Simulation summary

DFT-HSE06 gives ordered CuS0.5Te0.5 [#160] (at a pressure of 4.5 GPa) a theoretical band gap of 0.00 eV. DFT-HSE06 gives Co1 Nb1 Si2 Zr1 [#119] a density of states within about 0.2 eV of the Fermi level of 0.326 states/eV per atom, a spin polarisation near the Fermi level of 16.20 % and a largest spin moment on one atom of 1.884 μB. MACE-MPA-0 (machine-learned potential) predicts that lutetium hafnate [#12] has a volume of 15.8 Å³/atom. rev-vdW-DF2 predicts that Hf2 S5 Sn1 Te1 [#156] ((0001) plane strained biaxially by +1.5%) has a theoretical band gap of 0.00 eV. DFT-PBEsol predicts that N2 Sc3 Y1 [#194] has a formation energy of -1.36 eV/atom. rev-vdW-DF2 gives ordered PbSn3Se3.5S0.5 [#8] ((010) plane strained biaxially by -2%) a volume of 26.4 Å³/atom. DFT-r2SCAN gives YAB (YAl3B4O12) [R32] (at 8 GPa) a theoretical band gap of 6.20 eV. As measured, YAl3B4O12 (R32) at ambient pressure has an optical gap of 7.29 eV (vacuum-ultraviolet transmission cutoff). DFT-HSE06 gives Bi2CN2O2 [P63/mmc] a theoretical smallest direct gap of 3.183 eV and a hole mass (harmonic mean over directions) of 1.601 m_e. DFT-r2SCAN gives CrFeIr2 [Pmmm] (remark: doubtful: it relaxed to a cell whose proportions differ from the given one's by over 8%) a bulk modulus of 234 GPa. DFT-HSE06 predicts that In1 Mo1 N2 [#25] has a theoretical band gap of 0.00 eV. v2-sregTM gives hexagonal titanium diboride (+2.4% uniaxial deformation along [11-20]) a density of states within about 0.2 eV of the Fermi level of 0.134 states/eV per atom. GW (G₀W₀@r2SCAN) gives LiSnCl3 [P1] a theoretical smallest direct gap of 5.363 eV.